With B3LYP, we obtain for the barium cobalt tungsten oxide Ba₂CoWO₆ [#225] a formation energy of -2.64 eV/atom.
With PET-OMat (a learned potential that was trained on PBE), at its own relaxed structure and not DFT's, we obtain for α-BeH₂ a volume of 7.8 Å³/atom. In the lab, it shows a volume of 8.09 Å³/atom (diffraction).
With hybrid DFT (HSE06), we obtain for V₂AlC MAX phase a Debye temperature of 764 K. As measured, it has a Debye temperature of 658 K (polycrystal, calorimetric, low-temperature heat capacity).
With HSEsol, we obtain for EuCd2P2 [P-3m1] a net magnetic moment of 1.40 μB/atom. Experiment gives it a saturation moment per atom of 1.38 μB (trigonal CaAl2Si2-type, 1.8 K, magnetometry).
With r2SCAN0, we obtain for orthorhombic TbMnO₃ (remark: 4f levels left out) a calculated band gap of 4.01 eV. Experimentally, it has a smallest direct gap of 1.7 eV (single crystal, 295 K, ellipsometry).
With SCAN, we obtain for scheelite-type ZrGeO₄ a volume of 10.5 Å³/atom. Experimentally, it has a volume of 10.41 Å³/atom (diffraction).
With hybrid DFT (HSE06), we obtain for YAG (Y₃Al₅O₁₂) [#230] an elastic constant C33 of 333 GPa, an elastic constant C44 of 115 GPa and an elastic constant C66 of 115 GPa. Experiment gives it a C44 of 114 GPa (garnet, single crystal).
With PBE0, we obtain for the rubidium zirconium fluoride Rb₂ZrF₆ [#164] (remark: the highest polar mode's) a TO phonon at Γ of 494 cm⁻¹.
Calculations on orthorhombic CrAs with rev-vdW-DF2 (remark: in its own antiferromagnetic order) yield a net magnetic moment of 0.00 μB/atom. In experiments on CrAs (zincblende, F-43m), the saturation moment per atom is 1.5 μB (film, 300 K, epitaxial on GaAs(001), field in plane, SQUID magnetometry).
With vdW-DF2, we obtain for Co3O4 [Fd-3m] a lattice constant a of 8.287 Å. Experimentally, it has a = 8.089 Å (powder X-ray diffraction).
Calculations on cubic perovskite RbCaF₃ with RPBE yield a calculated band gap of 6.41 eV. As measured, RbCaF3 (Pm-3m) has a band gap of 10.9 eV.
Calculations on Heusler Ni₂NbGa with r2SCAN+rVV10 yield a formation energy of -0.37 eV/atom.
With SCAN, we obtain for Os [P63/mmc] an isotropic shear modulus of 301 GPa, an isotropic Young's modulus of 742 GPa, an isotropic Poisson's ratio of 0.234, an elastic constant C11 of 843 GPa, an elastic constant C12 of 259 GPa and an elastic constant C13 of 261 GPa. As measured, it has a shear modulus of 275.2 GPa (single crystal, Hill average of measured single-crystal constants), a Young's modulus of 620 GPa (hexagonal, 298 K), a Poisson's ratio of 0.25 (hcp), a C11 of 749.5 GPa (single crystal, 300 K), a C12 of 229.9 GPa (single crystal, 300 K) and a C13 of 217.8 GPa (single crystal, 300 K).
Calculations on cubic perovskite SrGeO₃ with DFT-LDA (remark: of the electrons alone, at long wavelengths) yield a refractive index of 2.16 and a birefringence of 0.000.
With DFT-LDA, we obtain for alpha-CuGaO₂ (remark: the highest of several in any direction) a LO phonon at Γ of 763 cm⁻¹.
Calculations on Bi-I with optB88-vdW yield an elastic constant C33 of 35.0 GPa, an elastic constant C44 of 12.7 GPa and an elastic constant C66 of 24.3 GPa. Experiment gives Bi (R-3m) a C33 of 38.11 GPa (single crystal, ultrasonic pulse echo), a C44 of 11.23 GPa (single crystal, 295 K) and a C66 of 17.65 GPa (trigonal, single crystal).
Calculations on the aluminum arsenide AlAs with optB88-vdW yield an isotropic shear modulus of 41.4 GPa, an isotropic Young's modulus of 103 GPa, an isotropic Poisson's ratio of 0.248, an elastic constant C11 of 106 GPa, an elastic constant C12 of 49.8 GPa and an elastic constant C13 of 49.8 GPa. Measurements on it find a shear modulus of 44 GPa, a Young's modulus of 116 GPa, a Poisson's ratio of 0.3 (zincblende), a C11 of 119.3 GPa (zinc blende, 300 K) and a C12 of 57.2 GPa (zinc blende, 300 K).
With BLYP, we obtain for the barium vanadium oxide Ba₃V₂O₈ [#166] a highest phonon at Γ with LO-TO splitting of 888 cm⁻¹.
With r2SCANh, we obtain for orthorhombic GeS [#62] a formation energy of -0.25 eV/atom. Measurements on GeS (Pnma) find a formation enthalpy of -69 kJ/mol (orthorhombic).
With PBE+U, we obtain for tetragonal Ni₃P a lattice constant a of 9.081 Å and a lattice constant c of 4.472 Å. Experimentally, Ni3P (I-4) has a = 8.956 Å (Ni3P type, annealed at 850 °C, in Ni-P-Sn multiphase sample, XRD).
Calculations on the iron germanide Fe₂Ge₃ [#116] with revTPSS yield a net magnetic moment of 0.00 μB/atom.
Calculations on K2Ca(CO3)2 [R-3m] with B3LYP yield a lattice constant a of 5.412 Å and a lattice constant c of 18.664 Å. Experimentally, it has a = 5.382, c = 18.156 Å (diffraction).
With DFT-LDA, we obtain for the ytterbium arsenide YbAs [#225] a spin moment of Yb of 0.00 μB. When it is measured, the ordered moment is 0.82 μB (for Yb).
Calculations on monazite SmPO₄ with HSEsol yield a lattice constant a of 6.298 Å, a lattice constant b of 6.845 Å, a lattice constant c of 7.976 Å and a cell angle β of 126.02 degrees. As measured, SmPO4 (P21/c) has b = 6.888 Å (diffraction, on the paper's own axes).
Calculations on Nb2CAs MAX phase [P63/mmc] with optB86b-vdW yield a bulk modulus of 214 GPa. In experiments on it, the bulk modulus is 224 GPa (MAX phase).
Calculations on TlAsSe2 [P21/c] with DFT (PBEsol) yield a lattice constant a of 6.166 Å, a lattice constant b of 23.408 Å, a lattice constant c of 12.359 Å and a cell angle β of 109.31 degrees.
With revPBE+D3, we obtain for the holmium cobalt oxide HoCoO₃ [#62] a formation energy of -2.30 eV/atom.
Calculations on zircon-type NdVO₄ with r2SCANh (remark: 4f levels left out) yield a calculated band gap of 4.29 eV. When it is measured, the optical gap is 3.72 eV (zircon, single crystal, 298 K, direct, optical absorption).
Calculations on the calcium gallium oxide CaGa₂O₄ [#33] with B3LYP yield a lattice constant a of 10.410 Å, a lattice constant b of 7.856 Å and a lattice constant c of 9.267 Å. Experiment gives CaGa2O4 (Pna21) a = 10.189, b = 7.725, c = 9.032 Å (diffraction, on the paper's own axes).
With optB88-vdW, we obtain for Ni2TiSn [Fm-3m] a lattice constant a of 6.112 Å. In experiments on Ni2TiSn (Fm-3m), a = 6.095 Å (full-Heusler cubic, powder).
With r2SCANh, we obtain for half-Heusler HfCoSb [#216] a calculated band gap of 1.71 eV.
Calculations on wurtzite ZnS [#186] with vdW-DF3-opt2 yield a lattice constant a of 3.811 Å and a lattice constant c of 6.261 Å. Experimentally, it has a = 3.814, c = 6.258 Å (wurtzite, 298 K).